Computed values

Compound	Space group	Case	Theory	Result	experiment
AlB2-type TiB2	P6/mmm	-	optB86b-vdW	elastic constant C33 452 GPa; elastic constant C44 262 GPa; elastic constant C66 291 GPa	C33 440 GPa (hexagonal, single crystal, 298 K), C44 250 GPa (hexagonal, single crystal, 298 K), C66 302.7 GPa (resonant ultrasound spectroscopy)
MgBr2	P-3m1, #164	-	r2SCAN0	energy of formation -1.80 eV per atom	formation enthalpy -524.2 kJ/mol, or -1.811 eV/atom (powder, 298 K, solution calorimetry)
CaTiSiO5	C2/c, #15	-	r²SCAN	isotropic shear modulus 76.0 GPa; isotropic Young's modulus 192 GPa; isotropic Poisson's ratio 0.265; elastic constant C13 65.2 GPa; elastic constant C44 54.3 GPa; elastic constant C66 73.0 GPa	-
rock-salt NiO	-	geometry: r2SCAN+U	PBEsol with ACBN0's U's	theoretical band gap 3.91 eV	band gap 4.0 eV (NaCl type)